DFT (LDA) predicts that neutral antisite Cu on the Ga sublattice (site 1 of 2) in ordered CuIn$_{0.25}$Ga$_{0.75}$O$_{2}$ (space group C2/m, #12) (32-atom supercell) (remark: doubtful: the moment doesn't fit the electron count, so bands are partly filled on this k-mesh) has a net spin magnetic moment per cell of 1.528 Bohr magnetons and a highest spin moment of any atom of 0.643 Bohr magnetons. DFT-PBE gives a sheet of Nb3SnS8 a work function φ of 5.40 eV. DFT-PBEsol gives the neutral Pt vacancy (site 3 of 3) in ordered PtGe$_{0.25}$Si$_{0.75}$ (space group Pmn2$_{1}$, #31) (32-atom cell, μ$_{i}$ = μ$_{i}$(pure element)) an E$_{f}$ of 1.64 eV. DFT-PBE predicts that the L10 NiFe(110) surface (thickness t = 5.2 Å) (remark: doubtful: it includes the strain energy of another functional's geometry) has a surface energy per unit area of 2.61 J/m^2. DFT-PBEsol gives PdPt$_{3}$Al$_{3}$Ge (space group P1, #1) a heat of formation of -0.86 eV per atom. PBE+SOC predicts that the wurtzite aluminum arsenide(10$\bar{1}$0) surface (space group P6$_{3}$mc, #186) (thickness t = 10.4 Å) has a calculated minimum direct band gap of 1.624 eV. Measurements on bulk AlAs (zincblende, F-43m) find a smallest direct gap of 3.02 eV (300 K, earlier measurement quoted from literature). DFT-PBEsol gives S substituting for N (next to 3 Sn) in Sn3Ge3N8 (space group P-6) (1 in 16) a ΔE$_{sub}$ of 0.90 eV. DFT-PBEsol predicts that the LiAg$_{2}$Cd(110) surface (space group Fm$\bar{3}$m, #225) (thickness t = 9.1 Å) has a surface energy per unit area of 0.88 J/m^2. vdW-DF2 predicts that a neutral O interstitial in ordered Hf$_{0.5}$Zr$_{0.25}$Ti$_{0.25}$O$_{2}$ (space group I$\bar{4}$2m, #121) (24-atom cell, μ$_{i}$ = μ$_{i}$(pure element)) (remark: doubtful: it includes the strain energy of another functional's geometry) has an E$_{f}$ of 2.45 eV. PW91 predicts that NiCu$_{2}$ (space group Immm, #71) has a ⟨v$_{F}$⟩ of 4.792 10⁵ m/s. DFT-PBE predicts that a sheet of Hf3ZrSe8 has a length of lattice vector a of 7.559 Å, a mean nearest-neighbor separation of 2.689 Å, a thickness between the outermost atoms of 3.155 Å and a Hf–neighbour distance averaged over the 6 closest atoms of 2.689 Å. DFT-PBE gives the Bi$_{4}$PO$_{4}$Cl(010) surface (space group C2/m, #12) (thickness t = 7.7 Å) a calculated band gap of 1.05 eV. DFT-PBE gives InLiO (space group P4/mmm, #123) an average volume per atom of 13.8 Å3/atom. DFT-PBEsol gives MgZn3O4 (space group Pm) a length of lattice vector a of 5.186 Å, a length of lattice vector b of 3.251 Å, a lattice parameter c of 5.601 Å, a volumetric mass density of 5.002 g/cm3, a mean nearest-neighbor separation of 1.968 Å and a Mg–neighbour distance averaged over the 4 closest atoms of 1.968 Å. revPBE gives ordered Ba$_{0.5}$Sr$_{0.5}$O (space group P4/mmm, #123) an average volume per atom of 20.4 Å3/atom. DFT (LDA) predicts that ordered WS$_{0.5}$Se$_{1.5}$ (space group P2$_{1}$/m, #11) has a calculated minimum direct band gap of 1.098 eV. DFT-PBE gives a neutral S interstitial in Zn$_{3}$SSe$_{2}$ (space group P3m1, #156) (24-atom supercell) a calculated widest gap in the density of states around E$_{F}$ of 1.028 eV and a calculated gap between the highest occupied and lowest unoccupied levels of 1.028 eV. PBE+D3(BJ) gives monoclinic indium monoselenide an average volume per atom of 25.7 Å3/atom. DFT-PBEsol predicts that ordered ZnTe$_{0.5}$S$_{0.5}$ (space group P$\bar{4}$m2, #115) has an E$_{mix}$ (ref. ZnTe and ZnS, both F$\bar{4}$3m) of 63.17 meV atom⁻¹. DFT (LDA) predicts that P substituting for S (5-fold site) in CuS (space group Cmcm) (16.7% P) has a N(E) within ~0.4 eV of E$_{F}$ of 0.402 states/eV per atom. WC predicts that a thin film exposing the (11$\bar{2}$0) face of Y$_{2}$ScAlO$_{6}$ (around 8 Å in thickness) has an electron affinity χ of 2.34 eV. DFT (r2SCAN) predicts that the NaHFCl(11$\bar{2}$0) surface (space group R3m, #160) (thickness t = 8.1 Å) has a surface energy per unit area of 0.14 J/m^2. DFT-PBEsol predicts that the (100) surface of YSc2InN4 (space group I-4m2) (11.6 Å film) has a calculated minimum direct band gap of 0.988 eV. DFT-PBE predicts that Hg substituting for Al (3-fold site) in Al$_{2}$NP (space group P3m1, #156) ((0001) biaxial strain ε$_{∥}$ = -0.5% (ordered-cell indexing), 1 of 18 sublattice sites) has a calculated gap between the highest occupied and lowest unoccupied levels of 0.000 eV. optB88-vdW gives MgHfN$_{2}$ (space group I$\bar{4}$2d, #122) (remark: doubtful: it includes the strain energy of another functional's geometry) a heat of formation of -1.71 eV per atom. DFT (LDA) gives Na$_{6}$MnTe$_{4}$ (space group P6$_{3}$mc, #186) a highest spin moment of any atom of 3.981 Bohr magnetons. PBE+D3(BJ) gives a 2D sheet of ordered WS$_{1.5}$Se$_{0.5}$ (space group Cm, #8) (2L) (remark: doubtful) an ionization energy of 5.53 eV. PBE+D3(BJ) gives CaPb$_{3}$I$_{8}$ (space group P$\bar{3}$m1, #164) a CBM effective mass of 0.43 m0. DFT-PBE predicts that neutral antisite In on the Al sublattice (site 3 of 3) in InGa$_{2}$Al$_{3}$N$_{6}$ (space group Cm, #8) (36-atom supercell) has an average outward breathing displacement of the defect's nearest neighbours of 0.206 Å and a largest displacement magnitude among host-lattice atoms of 0.229 Å. DFT-PBEsol predicts that the B20 cobalt monosilicide(001) surface (space group P2$_{1}$3, #198) (thickness t = 6.6 Å) (remark: doubtful: it includes the strain energy of another functional's geometry) has a surface energy per unit area of 2.25 J/m^2. DFT-PBEsol gives Ag substituting for Mg in NiAs-type magnesium sulfide (space group P6$_{3}$/mmc, #194) (substituted fraction x = 1/18) (remark: doubtful) a calculated widest gap in the density of states around E$_{F}$ of 2.571 eV. PBE+rVV10L gives the Hf$_{2}$ZrCN$_{2}$(001) surface (space group I4/mmm, #139) (thickness t = 6.9 Å) a work function φ of 2.55 eV.